DFT results

Formula & Space group & Case & expt. & Method & Volume [Å³ per atom] \\
\hline
InSe & P-3m1, No. 164 & - & - & vdW-DF3-opt2 & 29.4 \\
La3O4(NO3) & Cmmm & - & - & DFT-r2SCAN & 16.6 \\
NaNiCoO$_{4}$ & P2/m, No. 10 & without spin polarization & - & r2SCAN+U+rVV10 & 10.4 \\
Zr3Ir4Si4 & Immm & - & - & DFT-r2SCAN & 15.8 \\
NiIr$_{3}$Si$_{4}$ & Pm, No. 6 & - & - & DFT-r2SCAN & 13.8 \\
Sc$_{6}$As$_{5}$Se & P-6m2, No. 187 & - & - & DFT-r2SCAN & 20.7 \\
AcPd$_{2}$As$_{2}$ & I4/mmm, No. 139 & - & - & DFT-r2SCAN & 20.5 \\
Mo$_{3}$ON & P-3m1, No. 164 & - & - & DFT-r2SCAN & 12.4 \\
Ca$_{3}$As$_{2}$S$_{6}$ & P-1, No. 2 & - & - & optB86b-vdW & 23.7 \\
Ta$_{11}$W$_{5}$Sn & P4/nmm, No. 129 & without spin polarization & - & r2SCAN+rVV10 & 17.6 \\
CaMg$_{3}$Pt$_{2}$Ga$_{2}$ & P3m1, No. 156 & - & - & DFT-r2SCAN & 19.6 \\
Nb2GaGe2Si & Pmma & - & - & DFT-r2SCAN & 16.1 \\
Ra$_{8}$SnO$_{6}$ & I4/mmm, No. 139 & - & - & DFT-r2SCAN & 28.5 \\
TaCoSi & Pnma, No. 62 & - & - & DFT-PBEsol & 12.9 \\
Pt$_{2}$Al & I4/mmm, No. 139 & - & - & DFT-r2SCAN & 14.6 \\
Ge$_{2}$Nd$_{6}$PbS$_{14}$ & P3 & - & - & DFT-r2SCAN & 23.4 \\
Na$_{2}$Co$_{5}$O$_{10}$ & P2$_{1}$/m, No. 11 & - & - & r2SCAN+U+rVV10 & 11.0 \\
HfTiAl$_{2}$ & I4/mmm, No. 139 & - & - & DFT-r2SCAN & 17.4 \\
BaNi$_{5}$Ga$_{3}$ & Pmm2, No. 25 & - & - & DFT-r2SCAN & 16.0 \\
LiSr2Si3 & Fddd & - & - & DFT-r2SCAN & 24.0 \\
TaWC & P4/nmm, No. 129 & - & - & DFT-r2SCAN & 12.8 \\
Zr$_{5}$N$_{6}$ & P-3m1, No. 164 & - & - & DFT-r2SCAN & 12.3 \\
Ba3MgZn2O6 & P3112 & - & - & DFT-r2SCAN & 16.8 \\
TlLaW$_{2}$O$_{8}$ & I-4, No. 82 & - & - & DFT-r2SCAN & 15.5 \\
LiSbS$_{2}$ & Pnma, No. 62 & - & - & DFT-r2SCAN & 22.4 \\
HfSiTe & P4/ncc, No. 130 & - & HfSiTe (P4/nmm): volume = 21.84 Å³/atom (diffraction) & r2SCAN+D4 & 23.8 \\
Lu2SiO4(SO4) & I-4m2 & - & - & DFT-r2SCAN & 11.7 \\
Ba2Mg14Pt8Cu21 & R3m & - & - & DFT-r2SCAN & 16.4 \\
Ir2Zn11 & I-43m & - & volume = 14.53 Å³/atom (diffraction) & DFT-r2SCAN & 14.1 \\
Fe$_{5}$Ge$_{3}$B & P6$_{3}$/mcm, No. 193 & - & - & DFT-r2SCAN & 11.4 \\
RuIr$_{2}$Ge$_{7}$ & I4/mmm, No. 139 & - & - & DFT-r2SCAN & 16.4 \\
Sb(N$_{3}$)$_{3}$ & R-3, No. 148 & - & - & r2SCAN+rVV10 & 14.0 \\